Calculations on calcium metaniobate (CaNb₂O₆) (#147) (gap: HSE06, wavelength: 589, thickness: 500) with r2SCAN with independent particles and HSE06's gap yield a spread of the onset of absorption between polarisations of 0.02 eV, an absorption coefficient at 589 nm of 0.00 per μm, a limiting solar efficiency of a film 500 nm thick of 0.0 %, an electronic permittivity by independent particles of 4.19 and a Abbe number of 31.2.
Calculations on HfTa₄WN₆ (#143) with r2SCAN meta-GGA yield a volume of 11 Å³/atom.
With r2SCAN meta-GGA, we obtain for HfIr2B2 (Cc) a volume of 12 Å³/atom.
With r2SCAN's bands fitted to HSE06's (with spin-orbit coupling), we obtain for BeNiO₃ (#194) (temperature: 600, bands: hse06, doping: 21) a band gap of the bands used, in HSE06 with spin-orbit coupling, negative for an overlap of 1.43 eV.
With r2SCAN meta-GGA, we obtain for Pb₆TeO₁₂ (#146) a theoretical band gap of 1.4 eV.
Calculations on zirconium pentatelluride (ZrTe₅) (#63) with r2SCAN+D4 yield a bulk modulus of 22 GPa.
Calculations on V₂Mo₃O₁₄ (#143) with r2SCAN+rVV10 yield a volume of 15 Å³/atom.
Calculations on molybdomenite (lead selenite) with HSE06, on the structure from r2SCAN+rVV10 yield an electronic permittivity in HSE06 of 4.22.
Calculations on AuSbTe3 (R3m) with r2SCAN+D4 yield a volume of 28 Å³/atom.
With r2SCAN meta-GGA, we obtain for the (11-22) surface of Sc2Ru3Si (P63/mmc) a surface energy of 2.0 J/m2.
With r2SCAN meta-GGA, we obtain for LiInO2 (I41/amd) a Fröhlich coupling α of the electrons of 1.68, a binding of the electrons' large polaron of 109.4 meV, a mass of the electrons' large polaron of 0.419 mₑ, a Fröhlich coupling α of the holes of 4.16, a binding of the holes' large polaron of 278.5 meV and a mean energy of the longitudinal polar phonons of 64 meV.
Calculations on 3R-MoS2 (R3m) with r2SCAN+rVV10 yield a lattice thermal conductivity along a at 300 K by the Boltzmann equation in r2SCAN of 100.31 W/(m K), a lattice thermal conductivity along b at 300 K by the Boltzmann equation in r2SCAN of 100.31 W/(m K), a lattice thermal conductivity along c at 300 K by the Boltzmann equation in r2SCAN of 3.15 W/(m K), a free path beyond which half of the heat is carried at 300 K by the Boltzmann equation in r2SCAN of 149.6 nm, a mean lattice thermal conductivity with one isotope of each element at 300 K by the Boltzmann equation in r2SCAN of 80.29 W/(m K) and a share of the heat-carrying phonons' scattering that is by four-phonon collisions at 300 K by the Boltzmann equation in r2SCAN of 2.0 %. In the lab, MoS2 (P63/mmc) shows a thermal conductivity of 50 W/(m K) (in the basal plane, bulk). In the lab, MoS2 (phase not stated) shows a thermal conductivity of 4.75 W/(m K) (along c, 298 K, bulk, approximate value).
Calculations on the (10-17) surface of Pb2SeS (R-3m) with r2SCAN+rVV10 yield a surface energy of 0.5 J/m2.
With DFT (PBEsol), we obtain for Li₆BeO₄ (#186) a mean linear thermal expansion at 300 K in the full quasi-harmonic approximation by PBEsol of 19.5 10⁻⁶/K and a share of the positive part of the expansion at 300 K that modes with a negative Grüneisen parameter cancel, by PBEsol of 0.00 %.
Calculations on Ag₂SnTeSe₂ (110) (#36) with r2SCAN+rVV10 yield a surface energy of 0.4 J/m2.
Calculations on SnBi₃ (#229) with r2SCAN+rVV10 yield a density of 9.55 g/cm³, an energy above competing phases of 72 meV/atom, a cohesive energy of 2.70 eV/atom and a states at Fermi level of 0.50 per eV per atom.
With HSE06+D3, we obtain for (NF3)(CF4) (Cm) an energy of formation of -1.3 eV/atom.
Calculations on tin(II) sulfide (SnS) (#40) (temperature: 300) with Boltzmann equation in PET-MAD, on a structure that the potential relaxed and DFT didn't yield a share of the lattice thermal conductivity that is tunnelling between modes at 300 K by the Boltzmann equation in a learned potential of 5.38 %, a share of the heat-carrying phonons' scattering that is by four-phonon collisions at 300 K by the Boltzmann equation in a learned potential of 9.0 %, a free path beyond which half of the heat is carried at 300 K by the Boltzmann equation in a learned potential of 10.3 nm, a lattice thermal conductivity along a at 300 K by the Boltzmann equation in a learned potential of 3.23 W/(m K), a lattice thermal conductivity along b at 300 K by the Boltzmann equation in a learned potential of 0.67 W/(m K) and a lattice thermal conductivity along c at 300 K by the Boltzmann equation in a learned potential of 2.26 W/(m K). In the lab, SnS (Pnma) shows a thermal conductivity of 1.23 W/(m K) (polycrystal, 295 K, less the electrons' part, laser flash) and a thermal conductivity of 3.03 W/(m K) (single crystal, 298 K, lattice part, before Se alloying).
Calculations on PaPtGa (#216) with r2SCAN meta-GGA yield a bulk modulus of 138 GPa.
Calculations on Cs₅KTi₂O₇ (#4) (temperature: 300) with Boltzmann equation in r2SCAN yield a mean lattice thermal conductivity in r2SCAN at 300 K of 0.47 W/(m K), a lattice thermal conductivity in its worst direction at 300 K by the Boltzmann equation in r2SCAN of 0.44 W/(m K), a ratio of the best direction's lattice thermal conductivity to the worst's at 300 K by the Boltzmann equation in r2SCAN of 1.11, a mean width of the phonons, as a share of their frequency, at 300 K by the Boltzmann equation in r2SCAN of 7.93 % and a share of the lattice thermal conductivity that is tunnelling between modes at 300 K by the Boltzmann equation in r2SCAN of 54.27 %.
With r2SCAN+rVV10, we obtain for NiPtS₂ (#53) a volume of 17 Å³/atom.
With r2SCAN meta-GGA, we obtain for LiYMgMoN₄ (#7) a largest coupling of a longitudinal thickness vibration of 32.9 %, a largest longitudinal piezoelectric strain coefficient of 185.0 pC/N, a largest longitudinal piezoelectric stress coefficient of 2.26 C/m², a largest transverse coefficient e31,f of a clamped film of 3.85 C/m², a largest longitudinal piezoelectric voltage coefficient of 311.7 mV m/N and a largest harvesting figure e31,f²/ε of 54.8 GPa.
Calculations on Na₃Mg₆Al(PO₄)₆ (#167) with r2SCAN meta-GGA yield a static permittivity of 13.
Calculations on Cu2GaO4 (R-3m) with r2SCAN meta-GGA yield a density of 6.00 g/cm³, an energy above competing phases of 151 meV/atom, a cohesive energy of 4.18 eV/atom and a states at Fermi level of 0.32 per eV per atom.